First-principles data

cristobalite-type aluminium orthophosphate (I$\bar{4}$, #82), -1% biaxial strain parallel to (001) by B1WC => volume 15.7 A^3/atom [experiment: unstrained AlPO4 (P3221): volume 12.88 Å³/atom (298 K, diffraction)]
Y$_{2}$AlSi$_{2}$ (Immm, #71), +1% biaxial strain parallel to (001) by PET-OMAD-S (machine-learned potential) => volume 20.1 A^3/atom [experiment: unstrained Y2AlSi2 (Immm): volume 20.17 Å³/atom (diffraction)]
Hg3ZnTe4 (Amm2), at 1 GPa by Stillinger-Weber (force field) => volume 31.6 A^3/atom
GeSi3C3Sn (Cm), -0.5% biaxial strain in the (010) plane by GGA-PBEsol => volume 13.7 A^3/atom
NbPdCu$_{4}$ (F$\bar{4}$3m, #216) by PET-OMat-S (machine-learned potential) => volume 13.2 A^3/atom
CdHgZn$_{3}$Te$_{5}$ (R3m, #160) by PET-OMAD-S (machine-learned potential) => volume 30.5 A^3/atom
Fe2Co3Ge (P-3m1) by MACE-MPA-0 (machine-learned potential) => volume 11.7 A^3/atom
InSbS$_{4}$ (P2/m, #10), uniaxial strain ε = -0.5% along [010] by r2SCAN+D3(BJ) => volume 22.9 A^3/atom